DFT results

Zn3InGaO6 (space group R3m), at 15 GPa | SevenNet-l3i5 (machine-learned potential) | volume per atom 11.3 Å^3/atom
VAl2 (space group P6/mmm) | r²SCAN | volume per atom 14.5 Å^3/atom
rock-salt CdTe (space group Fm-3m) | r²SCAN | volume per atom 28.1 Å^3/atom [experiment: CdTe (F-43m): volume = 34.01 Å³/atom (diffraction)]
HfZr2O6 (space group C2), +2.4% uniaxial strain along [100] | PET-OMat-S (machine-learned potential) | volume per atom 25.5 Å^3/atom
monoclinic BiTaO4 (space group C2/c, no. 15) | MACE-MPA-0 (machine-learned potential) | volume per atom 13.5 Å^3/atom [experiment: BiTaO4 (Pnna): volume = 13.72 Å³/atom (diffraction)]
trigonal HfSnCl6 (space group P312, no. 149), at 3 GPa | PBE+D3(BJ) | volume per atom 25.4 Å^3/atom
tetragonal BiSmCuO4 (space group I4mm, no. 107) | MACE-MPA-0 (machine-learned potential) | volume per atom 14.0 Å^3/atom
hexagonal Ru2Co3Cu5 (space group P-6m2, no. 187), -1% biaxial strain in the (10-10) plane | PBE | volume per atom 12.0 Å^3/atom
trigonal ordered In0.25Ga0.75N (space group P3m1, no. 156) | PET-OMAD-S (machine-learned potential) | volume per atom 12.4 Å^3/atom
trigonal ordered Cd0.25Hg0.25Zn0.5Se (space group P3m1, no. 156) | RPBE | volume per atom 28.5 Å^3/atom
LuScTa2O8 (space group P2), -0.8% biaxial strain in the (001) plane | PBE | volume per atom 12.2 Å^3/atom
Hf3TiN4 (space group R-3m) | PBEsol | volume per atom 10.9 Å^3/atom
tetragonal TiH2 | PET-OMAD-S (machine-learned potential) | volume per atom 7.0 Å^3/atom [experiment: volume = 7.25 Å³/atom (diffraction)]
hexagonal TiSiO4 (space group P6_3, no. 173) | SevenNet-0 (machine-learned potential) | volume per atom 20.9 Å^3/atom
trigonal ordered ZnSe0.5Te0.5 (space group P3m1, no. 156) | PBE | volume per atom 26.5 Å^3/atom
4H-Ge, -1.5% biaxial strain in the (0001) plane | Tersoff (force field) | volume per atom 22.1 Å^3/atom [experiment: unstrained Ge (Fd-3m): volume = 22.63 Å³/atom (diffraction)]
413 MAX phase Ti4AlN3, -1.6% biaxial strain in the (0001) plane | CHGNet 0.3.0 (machine-learned potential) | volume per atom 11.3 Å^3/atom [experiment: unstrained Ti4AlN3 (P63/mmc): volume = 11.33 Å³/atom (diffraction)]
monoclinic ordered Pb3Cd0.5Zn0.5Se4 (space group P2/m, no. 10), +1.5% biaxial strain in the (001) plane | GFN1-xTB (tight binding) | volume per atom 25.8 Å^3/atom
MnP-type CrP (space group Pnma, no. 62), +1.5% biaxial strain in the (001) plane | PET-OMat-S (machine-learned potential) | volume per atom 12.5 Å^3/atom [experiment: unstrained CrP (Pnma): volume = 12.47 Å³/atom (diffraction)]
alpha-CaF2, +1% uniaxial strain along [001] | PBEsol | volume per atom 13.4 Å^3/atom [experiment: unstrained CaF2 (Fm-3m): volume = 13.58 Å³/atom (diffraction)]
Na4ZrCO6 (space group C2), -1.5% biaxial strain in the (010) plane | PET-OMat-S (machine-learned potential) | volume per atom 14.5 Å^3/atom
trigonal ordered GaSe0.25S0.75 (space group P3m1, no. 156) | r2SCAN+D3(BJ) | volume per atom 22.4 Å^3/atom
B2 AlNi (space group Pm-3m) | r²SCAN | volume per atom 11.8 Å^3/atom [experiment: volume = 11.96 Å³/atom (diffraction)]
AlBiO4 (space group P-421m) | PBEsol | volume per atom 11.4 Å^3/atom
Ga4SbN3 (space group P-43m) | vdW-DF-cx | volume per atom 15.5 Å^3/atom
hexagonal CoAg3 (space group P-6m2, no. 187), -2% biaxial strain in the (0001) plane | EAM (force field) | volume per atom 15.3 Å^3/atom
monoclinic ordered PbGe0.25Sn0.75 (space group P2, no. 3) | LDA | volume per atom 33.5 Å^3/atom
hexagonal CdSc2SnO6 (space group P-6m2, no. 187) | MACE-MPA-0 (machine-learned potential) | volume per atom 13.6 Å^3/atom
Ta5Nb5Si6 (space group I-4), +0.8% biaxial strain in the (001) plane | MACE-MPA-0 (machine-learned potential) | volume per atom 16.1 Å^3/atom
tetragonal ordered Zr0.5Ti0.5O2 (space group P-4m2, no. 115) | rigid-ion Morse (force field) | volume per atom 11.3 Å^3/atom
Pr2NiTiO6 (space group Fm-3m) | MACE-MPA-0 (machine-learned potential) | volume per atom 12.1 Å^3/atom
rhombohedral In2BAl2N5 (space group R3m, no. 160) | PBE | volume per atom 11.8 Å^3/atom